| Crystal | Space group | Case | lab value | Functional | Remark | Average volume per atom [Å^3/atom] |
|---|---|---|---|---|---|---|
| KRhSe₂ | P3̄m1, trigonal | - | - | PET-OMat-S (machine-learned potential) | - | 23.7 |
| AgBHg₂Te₄ | I4̄, tetragonal | - | - | AM05 | - | 29.1 |
| stannite-type Cu₂HgSnTe₄ | - | - | - | AM05 | - | 29.8 |
| ordered TaW₀.₅Mo₀.₅ | P4/mmm, tetragonal | - | - | r2SCAN meta-GGA | - | 16.7 |
| Cd5S2Se3 | I-4m2 | - | - | PET-OMat-S (machine-learned potential) | - | 28.3 |
| Sn3Ge5 | I-42m | - | - | DFT-LDA | - | 21.1 |
| As₂BrClHg₃ | P1, triclinic | - | - | r2SCAN+D3(BJ) | - | 29.4 |
| ordered Mg₀.₂₅Zn₀.₇₅S₀.₅Te₀.₅ | R3m, rhombohedral | - | - | r2SCAN meta-GGA | - | 24.8 |
| MgTiN2 | R-3m | at 3 GPa | - | PET-OMAD-S+D3(BJ) (machine-learned potential) | - | 9.3 |
| Al₂CuTi | P4/mmm, tetragonal | - | - | DFT (PBEsol) | - | 14.3 |
| HfZrN | Cmmm | - | - | HSE06 hybrid DFT | - | 15.7 |
| α-Ti | P6₃/mmc, hexagonal | - | volume 17.66 Å³/atom (diffraction) | DFT-LDA | - | 16.1 |
| D022 Ni₃W | - | external pressure of 5 GPa | - | HSE06 hybrid DFT | - | 11.3 |
| InNbO₄ | Pnc2, orthorhombic | +1.2% (001) biaxial strain | unstrained InNbO4 (P2/c): volume 11.96 Å³/atom (diffraction) | rMS-RPBEl | - | 12.7 |
| MgHg2Zn2Te5 | Imm2 | - | - | PET-OMAD-S (machine-learned potential) | - | 31.6 |
| ScSeTe | Cm, monoclinic | - | - | r2SCAN+SOC | - | 28.0 |
| Co2NiAl3 | C2/m | - | - | DFT (PBEsol) | - | 11.8 |
| AgCu₂Ru₃ | P3m1, trigonal | - | - | DFT (PBEsol) | - | 13.4 |
| ordered In₀.₅Ga₀.₅AsO₄ | P1̄, triclinic | - | - | HSE06 hybrid DFT | - | 10.1 |
| NbNi3 | Pmmn | -2% uniaxial strain along [010] | unstrained NbNi3 (Pmmn): volume 12.32 Å³/atom (diffraction) | r2SCAN+rVV10 | - | 11.8 |
| Ni3ZnAl2 | P4/mmm | - | - | HSE06 hybrid DFT | - | 11.8 |
| ordered YHf₀.₇₅Zr₀.₂₅Sb | C2/m, monoclinic | - | - | SevenNet-0 (machine-learned potential) | - | 25.2 |
| ordered In₀.₂₅Ga₀.₇₅Se₀.₈₇₅S₀.₁₂₅ | P3m1, trigonal | +1% (0001) biaxial strain | - | HSE06+D3(BJ) | - | 24.7 |
| CaCrMnP₂ | I4̄m2, tetragonal | - | - | MACE-MPA-0 (machine-learned potential) | doubtful: it relaxed to a cell whose proportions differ from the given one's by over 8% | 15.8 |
| LaPdGe | I41md | - | - | PET-OMat-S (machine-learned potential) | - | 23.5 |
| CaGa₂S₄ | Cccm, orthorhombic | - | CaGa2S4 (P21/c): volume 22.55 Å³/atom (270 K, diffraction) | r2SCAN+D3(BJ)-ATM | - | 21.8 |
| Ag3SbTe4 | C2/m | - | - | MS0 | - | 25.9 |
| 2H-Si₀.₅Ge₀.₅ | - | - | - | vdW-DF3-opt2 | - | 21.4 |
| Zr3PdPtNiAl3 | P-6 | - | - | r2SCAN meta-GGA | - | 17.1 |
| C₅NTi₃V₃ | P4/mmm, tetragonal | - | - | r2SCAN meta-GGA | - | 9.4 |
| Ir5Pt | Cmmm | - | - | r2SCAN meta-GGA | - | 14.4 |
| B₂Fe | Pnma, orthorhombic | external pressure of 15 GPa | B2Fe (P6/mmm) at ambient pressure: volume 8.12 Å³/atom (diffraction) | PET-OMAD-S (machine-learned potential) | - | 6.7 |